DFT results

At the DFT-PBE level, MgZn₅GaAl₃O₁₂ [Cm, No. 8] shows a ρ of 4.754 g/cm³, a mean nearest-neighbor separation of 1.946 Å, a lattice parameter a of 27.99 Å, a unit-cell parameter b of 3.170 Å, a lattice constant c of 5.477 Å and a β (conventional cell) of 93.78 deg.
At the DFT-PBEsol level, La8O4SeS7 [P1] shows a ρ of 5.541 g/cm³, a mean nearest-neighbor separation of 2.581 Å, a lattice parameter a of 7.114 Å, a unit-cell parameter b of 7.264 Å, a lattice constant c of 8.651 Å and a mean Se–neighbor distance (4 nearest neighbors) of 2.979 Å.
According to DFT (LDA), Na₂SeO₄ [Fddd, No. 70] has a ρ of 3.414 g/cm³, a mean nearest-neighbor separation of 1.831 Å, a lattice parameter a of 5.988 Å, a unit-cell parameter b of 9.909 Å, a lattice constant c of 12.39 Å and a mean Se–neighbor distance (4 nearest neighbors) of 1.651 Å. Experiment gives it a density of 3.2 g/cm³ and a = 6.099, b = 10.163, c = 12.59 Å (diffraction, on the paper's own axes).
At the DFT-PBE level, Cd₃ZnTe₂Se₂ [Cmm2, No. 35] shows a ρ of 5.419 g/cm³, a mean nearest-neighbor separation of 2.636 Å, a lattice parameter a of 8.888 Å, a unit-cell parameter b of 8.949 Å, a lattice constant c of 6.285 Å and a mean Te–neighbor distance (4 nearest neighbors) of 2.795 Å.
According to DFT-PBE, Cd₂Zn₆SeS₅Te₂ [Cmm2, No. 35] has a ρ of 4.761 g/cm³, a mean nearest-neighbor separation of 2.455 Å, a lattice parameter a of 8.166 Å, a unit-cell parameter b of 8.191 Å, a lattice constant c of 11.59 Å and a mean Se–neighbor distance (4 nearest neighbors) of 2.569 Å.
At the DFT-PBEsol level, YScAl₂O₆ [R3, No. 146] shows a ρ of 4.457 g/cm³, a mean nearest-neighbor separation of 1.974 Å, a lattice parameter a of 5.189 Å, a lattice constant c of 13.60 Å, a mean Sc–neighbor distance (6 nearest neighbors) of 2.086 Å and a mean Y–neighbor distance (6 nearest neighbors) of 2.285 Å.
According to DFT (r2SCAN), Ga2B2N2SbAs [Pm] has a ρ of 5.828 g/cm³, a mean nearest-neighbor separation of 1.824 Å, a lattice parameter a of 5.591 Å, a unit-cell parameter b of 3.383 Å, a lattice constant c of 5.810 Å and a β (conventional cell) of 90.62 deg.
According to DFT-PBE, Cs₂Na₂SiO₄ [P1̄, No. 2] has a ρ of 3.910 g/cm³, a mean nearest-neighbor separation of 2.088 Å, a lattice parameter a of 6.134 Å, a unit-cell parameter b of 6.372 Å, a lattice constant c of 9.193 Å and a mean Na–neighbor distance (4 nearest neighbors) of 2.326 Å.
According to DFT-PBEsol, GaBAl₆N₈ [F4̄3m, No. 216] has a ρ of 3.679 g/cm³, a mean nearest-neighbor separation of 1.806 Å, a lattice parameter a of 8.618 Å, a mean Ga–neighbor distance (4 nearest neighbors) of 1.901 Å and a mean B–neighbor distance (4 nearest neighbors) of 1.706 Å.
At the DFT-PBE level, AlIn₂GaN₄ [Cm, No. 8] shows a ρ of 5.889 g/cm³, a mean nearest-neighbor separation of 1.993 Å, a lattice parameter a of 12.37 Å, a unit-cell parameter b of 3.360 Å, a lattice constant c of 5.868 Å and a β (conventional cell) of 117.9 deg.
According to DFT-PBEsol, Ca₂SnHfO₆ [P4mm, No. 99] has a ρ of 5.824 g/cm³, a mean nearest-neighbor separation of 2.096 Å, a lattice parameter a of 5.697 Å, a lattice constant c of 4.158 Å and a mean Ca–neighbor distance (8 nearest neighbors) of 2.674 Å.
According to DFT (r2SCAN), SnGe₂Si₅C₄ [Pm, No. 6] has a ρ of 4.434 g/cm³, a mean nearest-neighbor separation of 1.952 Å, a lattice parameter a of 5.007 Å, a unit-cell parameter b of 2.974 Å, a lattice constant c of 11.38 Å and a β (conventional cell) of 92.01 deg.
According to DFT-PBEsol, CsKB₆H₆ [F4̄3m, No. 216] has a ρ of 2.124 g/cm³, a mean nearest-neighbor separation of 1.504 Å, a lattice parameter a of 9.125 Å, a mean K–neighbor distance (24 nearest neighbors) of 3.313 Å and a mean Cs–neighbor distance (24 nearest neighbors) of 3.313 Å.
At the DFT-PBEsol level, Cs4LiAgV2O8 [Cm] shows a ρ of 4.709 g/cm³, a mean nearest-neighbor separation of 2.085 Å, a lattice parameter a of 12.37 Å, a unit-cell parameter b of 6.010 Å, a lattice constant c of 8.316 Å and a β (conventional cell) of 90.10 deg.
According to DFT-PBEsol, SrMgHf₂O₆ [I4̄2m, No. 121] has a ρ of 7.498 g/cm³, a mean nearest-neighbor separation of 2.131 Å, a lattice parameter a of 5.548 Å, a lattice constant c of 8.128 Å, a mean Sr–neighbor distance (8 nearest neighbors) of 2.723 Å and a mean Mg–neighbor distance (8 nearest neighbors) of 2.498 Å.
According to DFT-PBE, Mg₁₄SiGeN₁₂ [I222, No. 23] has a ρ of 3.058 g/cm³, a mean nearest-neighbor separation of 2.005 Å, a lattice parameter a of 5.506 Å, a unit-cell parameter b of 10.37 Å, a lattice constant c of 11.59 Å and a mean Si–neighbor distance (4 nearest neighbors) of 1.770 Å.